{"compound": "monoclinic Al4SrO7", "space_group": "C2/c, #15", "system": "ε_biax = -1% in the (001) plane", "measured": "Al4SrO7 (C2/c): optical gap = 5.11 eV (powder, doped with 15% Dy3+, combustion synthesis, UV absorption)", "method": "HSE", "calculated minimum direct energy gap [eV]": 5.658}
{"compound": "CaSc2B2O7", "space_group": "R32", "system": "at 2 GPa", "method": "r²SCAN", "volume per atom [Å^3/atom]": 15.1}
{"compound": "orthorhombic Zr2NbC", "space_group": "Cmcm, #63", "system": "ε_biax = +1% in the (010) plane", "method": "HSE", "calculated energy gap [eV]": 0.00}
{"compound": "TaNbCo6", "space_group": "Fm-3m", "system": "+1% biaxial strain in the (110) plane", "method": "vdW-DF-cx", "calculated energy gap [eV]": 0.00}
{"compound": "rhombohedral Al3NiW2", "space_group": "R-3m, #166", "method": "PET-OMat-S (machine-learned potential)", "volume per atom [Å^3/atom]": 14.0}
{"compound": "monoclinic Cu2Pt2AsPS4", "space_group": "Cm, #8", "method": "DFT-LDA", "ΔHf [eV atom⁻¹]": -0.55}
{"compound": "trigonal Bi2TiZr3P2", "space_group": "P3m1, #156", "method": "PET-OMat-S (machine-learned potential)", "ΔHf [eV atom⁻¹]": -0.90}
{"compound": "rhombohedral RbBrF6", "space_group": "R-3m, #166", "measured": "RbBrF6 (R-3): highest zone-centre phonon = 564 cm⁻¹ (powder, Raman spectroscopy at room temperature)", "method": "GGA-PBEsol", "remark": "without LO-TO splitting", "highest optical phonon frequency at Γ [cm⁻¹]": 556}
{"compound": "tetragonal Ga2Ag2Pt3Pd", "space_group": "I4mm, #107", "method": "r²SCAN", "density of electronic states g(E) within roughly 0.4 eV on either side of the Fermi level [states/eV per atom]": 0.246, "highest Γ-point phonon frequency of the simulation cell [cm⁻¹]": 224.5, "energy of mixing ΔE_mix (reference states: Pt2AgGa and Pd2AgGa, both in space group P4/mmm) [meV/atom]": -5.486}
{"compound": "B2 IrSc", "space_group": "Pm-3m, #221", "method": "GGA-PBEsol", "polycrystalline longitudinal sound velocity [km s⁻¹]": 4.706, "transverse elastic wave velocity in the polycrystal [km s⁻¹]": 2.289, "Debye temperature ΘD from the average sound velocity [K]": 302.4}
{"compound": "monoclinic NiCoZr2", "space_group": "P2_1/m, #11", "system": "P = 12 GPa", "method": "r²SCAN", "longest Zr bond length in the first coordination shell [angstrom]": 2.736, "volume strain εV [%]": -6.777}
{"compound": "triclinic In2Au2Te3Se", "space_group": "P1, #1", "method": "DFT-LDA", "volume per atom [Å^3/atom]": 27.2}
{"compound": "tetragonal PdNbHf", "space_group": "P4/nmm, #129", "method": "HSE", "density of electronic states g(E) within roughly 0.2 eV on either side of the Fermi level [states/eV per atom]": 0.647}
{"compound": "orthorhombic BaSbAs", "space_group": "Amm2, #38", "method": "PET-MAD-S 1.6 (machine-learned potential)", "lowest optical phonon frequency at Γ (imaginary shown as negative) [cm⁻¹]": 48.31}
{"compound": "orthorhombic RhNiMo2", "space_group": "Pmm2, #25", "method": "vdW-DF2", "remark": "doubtful: it includes the strain energy of another functional's geometry", "ΔHf [eV atom⁻¹]": 0.05}
{"compound": "AgAlSnTe4", "space_group": "I-4", "method": "PBEsol+D3(BJ)", "remark": "doubtful: the gap is so narrow that the bands may be crossed or inverted", "calculated minimum direct energy gap [eV]": 0.748}